DFT results

## La3S4 (space group I-43d)
revPBE results
V/N: 24 Å^3/atom
experiment: volume = 23.76 Å³/atom (diffraction)

## alpha-VIr (space group Cmmm), at the r2SCAN geometry
RPA results
ΔE_f: -0.6 eV per atom

## InPS4 (space group I-4)
r2SCANh results
calculated E_g (direct): 3.63 eV
experiment: band gap = 3.44 eV

## CsCl-type FeAl
PBE+D3 results
length of lattice vector a: 2.844 Å
experiment: a = 2.909 Å (CsCl type)

## Sc2Al (space group P6_3/mmc)
BLYP results
net spin moment: 0.0 Bohr magnetons per atom

## NiWO4 (space group P2/c)
BEEF-vdW results
ΔE_f: -1.7 eV per atom
experiment: formation enthalpy = -1127 kJ/mol, or -1.947 eV/atom

## spinel HgCr2S4
DFT-PBEsol results
length of lattice vector a: 10.165 Å
experiment: a = 10.256 Å (normal cubic spinel, 300 K, powder XRD)

## CrB (space group Cmcm)
vdW-DF-cx results
length of lattice vector a: 2.905 Å
lattice parameter b: 7.799 Å
length of lattice vector c: 2.903 Å
experiment: a = 2.96, b = 7.81, c = 2.94 Å (diffraction, on the paper's own axes)

## zinc-blende CuCl (space group F-43m)
HSEsol results
length of lattice vector a: 5.343 Å
experiment: a = 5.41 Å (cF8)

## Cu3CdTi4O12 (space group Im-3)
revPBE results
length of lattice vector a: 7.501 Å
experiment: a = 7.384 Å (ceramic)

## LiF (space group Fm-3m)
DFT-PBE results
compression modulus: 67 GPa
experiment: bulk modulus = 67.1 GPa (NaCl structure, 298 K, adiabatic)

## K3Cr2P3S12 (space group P21/c)
PBE0 results
remark: it relaxed far from the starting structure
calculated E_g: 3.8 eV